DFT results

With PBE, we obtain for Co<sub>3</sub>Al<sub>2</sub>GeO<sub>8</sub> [Imm2] (remark: doubtful) an electronic density of states near the Fermi level (within about 0.4 eV) of 0.394 states/eV per atom and a spin polarization near the Fermi level of -1.70 %.

With PBE, we obtain for AgCuAl2 [Cm] (+1.6% uniaxial strain along [001], other dimensions held) a mean NN distance of 2.664 Å, a min. Ag–1NN distance of 2.667 Å and a maximum distance from Ag to its first-shell neighbors of 3.019 Å.

Calculations on silver aluminum telluride (AgAlTe<sub>2</sub>) [I-42d] (+1.6% biaxial strain in the (001) plane, other dimensions held) with r2SCAN yield an electron effective mass m* of 0.13 m₀.

With PBE, we obtain for SnSi5 [P3m1] (+0.5% biaxial strain in the (0001) plane) a lattice parameter a of 4.022 Å, a c lattice constant of 9.828 Å, a ρ of 3.125 g/cm3, a mean NN distance of 2.404 Å, a min. Sn–1NN distance of 2.533 Å and a maximum distance from Sn to its first-shell neighbors of 2.620 Å.

With PBEsol, we obtain for dititanium carbide (Ti<sub>2</sub>C) [Fd-3m] (-1.6% biaxial strain in the (110) plane) a cell volume per atom of 13 Å3/atom.

With PBEsol, we obtain for InGa<sub>3</sub>N<sub>4</sub> [P-4m2] a cell volume per atom of 12 Å3/atom.

With r2SCAN, we obtain for GaAlSb2 [R3m] (+3.38% shear strain between [1-100] and [11-20]) (remark: without LO-TO splitting) a highest Γ-point phonon frequency of 321 cm-1.

With HSE06, we obtain for BiGaO<sub>3</sub> [P6<sub>3</sub>/mmc] a calculated lowest direct band-gap energy E<sub>dir</sub> of 2.978 eV.

With LDA, we obtain for Janus SnSSe (+3.6% uniaxial strain along [11-20], other dimensions held) a calculated lowest direct band-gap energy E<sub>dir</sub> of 0.680 eV.

With PBE, we obtain for PbSnSTe [R3m] (at 0.5 GPa) a ΔV/V<sub>0</sub> of -1.456 %.

Calculations on Cr<sub>3</sub>Se<sub>4</sub> [C2/m] (spins alternating (010) planes) with PBEsol yield a ρ of 6.376 g/cm3 and a mean NN distance of 2.467 Å. Measurements on Cr3Se4 (monoclinic, NiAs-related, C2/m) find a density of 5.818 g/cm³ (X-ray density, X-ray diffraction).

With PBE, we obtain for Ga<sub>3</sub>AlN<sub>3</sub>P [P3m1] a lattice parameter a of 3.361 Å, a c lattice constant of 11.17 Å, a ρ of 4.696 g/cm3, a mean NN distance of 1.995 Å, a min. N–1NN distance of 1.895 Å and a maximum distance from N to its first-shell neighbors of 2.037 Å.

Calculations on cesium niobate (CsNbO<sub>3</sub>) [P4mm] with MACE-MPA-0 (machine-learned potential) yield an enthalpy of formation of -2.5 eV/atom.

With PBEsol, we obtain for MnPtGa [F-43m] (on the lattice of MnPtSb) a magnetization M of 1.4 Bohr magnetons per atom. Experiment gives unstrained MnPtGa (C1_b half-Heusler, F-43m) a saturation moment per atom of 1.06 μB.

Calculations on In<sub>2</sub>GaAlAs<sub>4</sub> [P3m1] with PBE yield a ρ of 4.888 g/cm3, a mean NN distance of 2.553 Å, a lattice parameter a of 4.205 Å, a c lattice constant of 13.89 Å and an average distance from the As site to its 4 nearest neighbors of 2.586 Å.

Calculations on HfMoN<sub>2</sub> [P-6m2] (+0.8% biaxial strain in the (10-10) plane) with MACE-MPA-0 (machine-learned potential) yield an E(ε) − E(0) of 2.384 meV/atom and an avg. in-plane stress (+ = tension) of 4.268 GPa.

With LDA, we obtain for a nanosheet of Sb<sub>3</sub>InSe<sub>2</sub>Te<sub>4</sub> (-0.75% uniaxial strain in its plane, at right angles to a shortest lattice vector) a calculated lowest direct band-gap energy E<sub>dir</sub> of 0.778 eV.

With PBEsol+D3(BJ), we obtain for tetraphosphorus pentasulfide (P<sub>4</sub>S<sub>5</sub>) [P2<sub>1</sub>/m] (+1.8% shear strain between [100] and [010]) (remark: doubtful) an electron effective mass m* of 0.78 m₀.

With PBEsol, we obtain for SrAl<sub>2</sub>ZrO<sub>6</sub> [R32] an enthalpy of formation of -3.1 eV/atom.

With PBEsol, we obtain for CdHgSeTe [R3m] (+0.5% uniaxial strain along [0001]) a lattice parameter a of 4.465 Å, a c lattice constant of 21.95 Å, a ρ of 6.830 g/cm3, a mean NN distance of 2.689 Å, a min. Se–1NN distance of 2.634 Å and a maximum distance from Se to its first-shell neighbors of 2.707 Å.

Calculations on TiV2Au5 [Ibam] with PBE yield a maximum atom-resolved spin moment of 2.140 μ_B.

Calculations on a nanosheet of lead(II) oxide (PbO) (on the lattice of SnO) with PBE yield a mean NN distance of 2.299 Å, a distance between the outermost atomic planes of 2.537 Å and an average distance from the Pb site to its 4 nearest neighbors of 2.299 Å.

With AM05, we obtain for silver (Ag) a c<sub>44</sub> of 53.92 GPa, an isotropic Poisson ratio (VRH) of 0.361, a speed of sound (longitudinal, polycrystalline) of 3.871 km s⁻¹, a polycrystalline transverse sound velocity of 1.807 km s⁻¹ and a Debye temperature from elastic constants of 237.2 K. Measurements on it find a C44 of 46.1 GPa (A1, single crystal, 298 K, adiabatic), a Poisson's ratio of 0.37 (polycrystal, 295 K), a longitudinal speed of sound of 3.6 km/s (approximate), a transverse speed of sound of 1610 m/s (298 K) and a Debye temperature of 220 K (approximate, rounded value).

Calculations on cubic perovskite cesium germanium iodide with HSE06 yield a calculated E<sub>gap</sub> of 0.6 eV. In experiments on CsGeI3 (R3m), the band gap is 1.6 eV.